DFT results

When Cr₆PdPtN₂ (space group No. 225) is calculated with MS-B86bl, the density of states within about 0.4 eV of the Fermi energy is 1.218 states/eV per atom.
When RbK₂ScCl₆ (space group No. 148) is calculated with r²SCAN, the mean atomic volume is 32.1 Å³ per atom.
We ran HISS on Al4N3P (space group Pm) (-1.5% biaxial strain in the (001) plane) and found that its calculated energy band gap is 2.01 eV.
When TiAl₂ (space group No. 63) is calculated with r²SCAN, the mean atomic volume is 16.0 Å³ per atom. In the lab, TiAl2 (Cmmm) shows a volume of 16.09 Å³/atom (diffraction).
When Ba2Sn3O8 (space group C2/m) (+1.5% biaxial strain in the (001) plane) is calculated with r²SCAN, the calculated energy band gap is 2.81 eV.
When Na3Sr3AsSb2 (space group P-62m) (on the lattice of Na3Ba3AsSb2) is calculated with GGA-PBEsol, the minimum optical phonon frequency ω_min at the Γ point (imaginary modes negative) is 65.41 cm⁻¹.
We ran PET-OMat-S (machine-learned potential) on Ca2LuS3 (space group P-3m1) and found that its mean atomic volume is 21.8 Å³ per atom.
We ran r²SCAN+D3(BJ) on Ba₂BiTaO₆ (space group No. 12) (remark: doubtful: it includes the strain energy of another functional's geometry) and found that its formation energy is -2.82 eV per atom.
When In2C3N6 (space group C2/m) (+1.5% uniaxial strain along [100]) is calculated with r²SCAN+D4, the mean atomic volume is 11.5 Å³ per atom.
When CdAl₄P₄Se (space group No. 160) is calculated with GGA-PBEsol, the electron effective mass m* is 0.35 m0.
When PbSeS (space group No. 46) is calculated with r²SCAN, the formation energy is -0.41 eV per atom.
We ran GGA-PBEsol on Ga₅NP₄ (space group No. 82) and found that its elastic stiffness constant C13 is 71.74 GPa, its elastic stiffness constant C33 is 151.8 GPa, its elastic stiffness constant C44 is 76.02 GPa, its Poisson's ratio (Voigt–Reuss–Hill average) is 0.250, its estimated Vickers hardness (empirical correlation) is 8.879 GPa and its longitudinal sound speed in the polycrystalline material is 6.268 km/s.